First-principles data

Calculations on Ge3N4 (I-43d) with DFT-PBEsol (remark: without LO-TO splitting) yield a highest-frequency Γ mode without LO–TO splitting of 834 cm-1. Measurements on Ge3N4 (Fd-3m) find a highest zone-centre phonon of 856 cm⁻¹ (powder, Raman spectroscopy).
Calculations on tetragonal MgCl₂ (P4₂/mnm) with DFT-PBE (remark: without LO-TO splitting) yield a highest-frequency Γ mode without LO–TO splitting of 308 cm-1.
With DFT-PBE, we obtain for tetragonal InAuSb₂ (P4̄m2) (remark: without LO-TO splitting) a highest-frequency Γ mode without LO–TO splitting of 153 cm-1.
With DFT-PBEsol, we obtain for tetragonal HfZrSe₄ (I4̄m2) (remark: without LO-TO splitting) a highest-frequency Γ mode without LO–TO splitting of 205 cm-1.
Calculations on LaTaSe4 (Cmc21) with PET-OMat-S (machine-learned potential) (remark: without LO-TO splitting) yield a highest-frequency Γ mode without LO–TO splitting of 235 cm-1.
With PBE+D3(BJ), we obtain for WZrS4 (P-6m2) (remark: without LO-TO splitting) a highest-frequency Γ mode without LO–TO splitting of 407 cm-1.
With DFT-PBE, we obtain for trigonal InScNAs (P3m1) (remark: without LO-TO splitting) a highest-frequency Γ mode without LO–TO splitting of 453 cm-1.
With PBE+D3(BJ), we obtain for NbPtS4 (P2/m) (remark: without LO-TO splitting) a highest-frequency Γ mode without LO–TO splitting of 336 cm-1.
With Stillinger-Weber (force field), we obtain for tetragonal Cd₂SeTe (P4̄m2) (remark: without LO-TO splitting) a highest-frequency Γ mode without LO–TO splitting of 242 cm-1.
With DFT-PBEsol, we obtain for rhombohedral LiBiCl₆ (R3̄) (remark: without LO-TO splitting) a highest-frequency Γ mode without LO–TO splitting of 269 cm-1.
Calculations on GeZrO4 (P-4m2) with DFT-PBEsol (remark: without LO-TO splitting) yield a highest-frequency Γ mode without LO–TO splitting of 704 cm-1. In the lab, GeZrO4 (I41/a) shows a highest zone-centre phonon of 802 cm⁻¹ (powder, Raman spectroscopy).
Calculations on rock-salt TiN (Fm-3m) with DFT-PBEsol (remark: without LO-TO splitting) yield a highest-frequency Γ mode without LO–TO splitting of 536 cm-1.
With SevenNet-l3i5 (machine-learned potential), we obtain for SnGeSi14 (P-4m2) (remark: without LO-TO splitting) a highest-frequency Γ mode without LO–TO splitting of 444 cm-1.
Calculations on wurtzite InSb with DFT-PBEsol (remark: without LO-TO splitting) yield a highest-frequency Γ mode without LO–TO splitting of 175 cm-1. Experiment gives InSb (zincblende, F-43m) a highest zone-centre phonon of 179.6 cm⁻¹ (300 K, polarized micro-Raman).
Calculations on NiAs-type MoN with DFT-PBE (remark: without LO-TO splitting) yield a highest-frequency Γ mode without LO–TO splitting of 605 cm-1.
Calculations on an atomically thin sheet of LiInCl₄ with SevenNet-l3i5 (machine-learned potential) (remark: without LO-TO splitting) yield a highest-frequency Γ mode without LO–TO splitting of 313 cm-1.
Calculations on orthorhombic Ag₂AuSn (Pmm2) with MACE-MPA-0 (machine-learned potential) (remark: without LO-TO splitting) yield a highest-frequency Γ mode without LO–TO splitting of 129 cm-1.
With DFT-PBEsol, we obtain for orthorhombic Mg₃PAs (Pmm2) (-3% biaxial strain in the (010) plane) (remark: without LO-TO splitting) a highest-frequency Γ mode without LO–TO splitting of 385 cm-1.
With DFT-r2SCAN, we obtain for trigonal WSiC₂ (P3m1) (remark: without LO-TO splitting) a highest-frequency Γ mode without LO–TO splitting of 834 cm-1.
With SevenNet-0 (machine-learned potential), we obtain for MgSiN2 (R3m) (+3% biaxial strain in the (0001) plane) (remark: without LO-TO splitting) a highest-frequency Γ mode without LO–TO splitting of 1038 cm-1. Experiment gives unstrained MgSiN2 (wurtzite-derived orthorhombic, Pna21) a highest zone-centre phonon of 1026 cm⁻¹ (powder, Raman).
Calculations on chalcopyrite CuInSe2 (I-42d) (at 0.5 GPa) with DFT-PBE (remark: without LO-TO splitting) yield a highest-frequency Γ mode without LO–TO splitting of 200 cm-1. Experimentally, CuInSe2 (I-42d) at ambient pressure has a highest zone-centre phonon of 212 cm⁻¹ (unpolarised far-infrared reflectivity).
Calculations on cubic MgAg₂ (Fd3̄m) (on the lattice of MgCu2) with DFT-r2SCAN (remark: without LO-TO splitting) yield a highest-frequency Γ mode without LO–TO splitting of 471 cm-1.
With GFN1-xTB (tight binding), we obtain for a sheet of TiSe2 (remark: without LO-TO splitting) a highest-frequency Γ mode without LO–TO splitting of 242 cm-1.
Calculations on orthorhombic Sr₂OI₂ (Cmmm) with MACE-MPA-0+D3(BJ) (machine-learned potential) (remark: without LO-TO splitting) yield a highest-frequency Γ mode without LO–TO splitting of 341 cm-1.